Simulation summary

- K2NiF4-type Ca2SiO4 (I4/mmm), +2% biaxial strain in the (100) plane: rev-vdW-DF2 ΔE vs. the undeformed cell 8.069 meV per atom, average in-plane stress (tensile positive) 5.787 GPa
- SiBr2Cl (C2/m): LDA computed direct band gap 4.033 eV
- Ni2CoGa (F-43m): r²SCAN ρ 9.005 g/cm³, mean distance to the closest neighbouring atom 2.452 angstrom, unit cell dimension a 5.662 angstrom, ⟨d_NN⟩ (Ni site, 8-fold coordination) 2.452 angstrom
- Cs3RbTe2 (P-4m2), (001) in-plane biaxial strain of +1.5%: PBEsol volume per atom 56.0 Å3/atom
- CaFe2Si2N (I4/mmm): MACE-MPA-0 (machine-learned potential) lowest Γ-point phonon frequency excluding acoustic modes (imaginary reported as negative) 120.7 cm-1
- Ba4PO (P2/m): PBEsol volume per atom 38.6 Å3/atom
- Ag3TaSe2Te2 (Cmm2): r²SCAN E_form -0.39 eV per atom
- LiMgSeI (R3m): r²SCAN-L E_form -1.37 eV per atom
- BaCF (C2/m), (001) in-plane biaxial strain of +2.4%: PBEsol ΔE vs. the undeformed cell 5.712 meV per atom, average in-plane stress (tensile positive) 1.771 GPa
- FrOsF6 (R-3m), (10-10) in-plane biaxial strain of +2%: r²SCAN volume per atom 20.2 Å3/atom
- NiCu3 (Pm-3m), constrained to the PtCu3 lattice: r²SCAN mean distance to the closest neighbouring atom 2.605 angstrom, ⟨d_NN⟩ (Ni site, 12-fold coordination) 2.605 angstrom
- NaCl-type GaTe, +4.5% shear deformation between [001] and [110]: PBEsol (remark: without LO-TO splitting) highest-frequency Γ mode without LO–TO splitting 95 cm-1; vs measured: unstrained GaTe (C2/m): highest zone-centre phonon 284 cm⁻¹ (Raman scattering)
- Ga5N2As2Sb (R3m): r²SCAN ρ 5.649 g/cm³, mean distance to the closest neighbouring atom 2.178 angstrom, unit cell dimension a 3.748 angstrom, cell length c 46.98 angstrom, average distance from the Ga site to its first coordination shell 2.272 angstrom
- ZnY2ScC (P4/mmm): PBEsol near-Fermi-level density of states (DOS, window half-width ≈ 0.2 eV) 0.812 states/eV per atom, Voigt–Reuss–Hill shear modulus 59.28 GPa, isotropic Young's modulus in the Voigt–Reuss–Hill (VRH) scheme 144.0 GPa, elastic tensor component C11 178.1 GPa, elastic tensor component C12 27.44 GPa, elastic tensor component C13 38.54 GPa
- HfZr3B4 (Cm): MACE-MPA-0 (machine-learned potential) volume per atom 13.3 Å3/atom
- Pb5SeTe4 (C2/m), (010) in-plane biaxial strain of +2%: PBEsol ΔE vs. the undeformed cell 6.820 meV per atom, average in-plane stress (tensile positive) 1.638 GPa
- Y2NiZn (P4/mmm): r²SCAN near-Fermi-level density of states (DOS, window half-width ≈ 0.2 eV) 0.614 states/eV per atom, polarization-averaged intraband plasma energy 4.444 eV, unscreened plasma energy in the basal plane 4.656 eV, free-carrier plasma energy in the c direction 3.988 eV, direction-averaged ρλ 13.43 10⁻¹⁶ Ω m², product of resistivity and electron mean free path in the ab plane 12.27 10⁻¹⁶ Ω m²
- Ba3Zn2O5 (Immm): r²SCAN+rVV10 (remark: doubtful) electron effective mass m* 0.66 m_e
- K4GaI5 (I4), constrained to the Rb4GaI5 lattice: HSE06 computed direct band gap 4.184 eV
- Ag2TlBiCl6 (R3): PBEsol (remark: doubtful) directionally averaged hole effective mass (harmonic mean) 1.156 m_e
- CsAg2Cl2I (P21/m): HSE06 volume per atom 35.9 Å3/atom
- Ba3SrNi4Si4 (I4mm): PBEsol bulk modulus B 25 GPa
- CsMg4PAs2 (P4/mmm), -2% biaxial strain in the (100) plane: HSE06 volume per atom 25.5 Å3/atom
- TiPdNiSn (F-43m): LDA near-Fermi-level density of states (DOS, window half-width ≈ 0.2 eV) 0.642 states/eV per atom, average Fermi velocity 3.159 10⁵ m/s, elastic tensor component C11 178.2 GPa, elastic tensor component C12 185.9 GPa, elastic tensor component C44 63.42 GPa